Crystal & Space group & Case & experimental value & Functional & Remark & Highest zone-center phonon frequency [cm⁻¹] \\
\hline
Mn$_{2}$O$_{6}$Zr & P$\bar{3}$1m & pressurized to 5 GPa & - & DFT (r2SCAN) & not the ground state; without LO-TO splitting & 789 \\
AsGaIn$_{5}$P$_{5}$ & P3m1 & (11$\bar{2}$0) in-plane biaxial strain of +1% & - & DFT (r2SCAN) & without LO-TO splitting & 354 \\
AuZn$_{5}$ & P$\bar{6}$2m & (0001) in-plane biaxial strain of -1.5% & - & DFT (r2SCAN) & without LO-TO splitting & 201 \\
Mn4Fe2GeSi & P-4m2 & at 4 GPa & - & DFT (r2SCAN) & doubtful; without LO-TO splitting & 344 \\
Cu$_{2}$InRh & P4/mmm & +2.4% uniaxial deformation along [001] & - & DFT (r2SCAN) & without LO-TO splitting & 227 \\
TiIr & Cmmm & -0.75% biaxial strain in the (001) plane & - & DFT (r2SCAN) & without LO-TO splitting & 314 \\
chalcopyrite BCuSe$_{2}$ & - & (100) in-plane biaxial strain of -1.5% & - & PET-OMat-S (machine-learned potential) & without LO-TO splitting & 578 \\
Ag$_{2}$CuSn & I4/mmm & - & - & DFT (r2SCAN) & without LO-TO splitting & 153 \\
MgCd3Hg2S6 & P3m1 & +1.6% uniaxial strain along [11-20] & - & DFT (PBEsol) & without LO-TO splitting & 355 \\
Ag$_{2}$Al$_{3}$La & P6/mmm & - & - & HSE12s & without LO-TO splitting & 365 \\
PbSi7C8 & F-43m & - & - & GFN1-xTB (tight binding) & without LO-TO splitting & 740 \\
F$_{6}$HfMg & C2/m & lattice parameters set to MgTiF$_{6}$ values & - & DFT (r2SCAN) & without LO-TO splitting & 678 \\
Al$_{7}$As$_{4}$P$_{2}$Sb & R3m & - & - & DFT (r2SCAN) & without LO-TO splitting & 452 \\
CaO$_{2}$Sr & I4$_{1}$/amd & - & - & MACE-MPA-0 (machine-learned potential) & without LO-TO splitting & 342 \\
9R-SZn & - & - & SZn (F-43m): highest zone-centre phonon = 277.5 cm⁻¹ (16 K, Raman scattering) & DFT (PBEsol) & without LO-TO splitting & 337 \\
Sc3Ir2Cu & P4/mmm & - & - & HISS & without LO-TO splitting & 352 \\
BMg$_{3}$N$_{3}$ & P4/mmm & [110], [001] shear strain component = +3.6% & - & DFT (r2SCAN) & without LO-TO splitting & 1776 \\
Nb2C & P-3m1 & -3.6% uniaxial strain along [0001] & - & CHGNet 0.3.0 (machine-learned potential) & without LO-TO splitting & 302 \\
Pt$_{2}$SSe$_{5}$Ta & P3m1 & (0001) in-plane biaxial strain of +0.8% & - & r2SCAN+D3(BJ) & without LO-TO splitting & 324 \\
Zr2NiSi2 & Immm & - & - & hybrid DFT (HSE06) & without LO-TO splitting & 383 \\
I$_{6}$K$_{2}$RbSc & R3 & - & - & DFT (PBEsol) & without LO-TO splitting & 200 \\
Au$_{2}$F$_{8}$Mg & C2/m & (001)-plane biaxial strain: -4.5%, cell clamped out of plane & - & rVV10 & without LO-TO splitting & 635 \\
Ru$_{6}$SiZn & P4/mmm & - & - & PET-OMat-S (machine-learned potential) & without LO-TO splitting & 262 \\
In3GaSe4 & R3m & -1.6% uniaxial strain along [11-20] & - & MACE-MPA-0+D3(BJ) (machine-learned potential) & without LO-TO splitting & 255 \\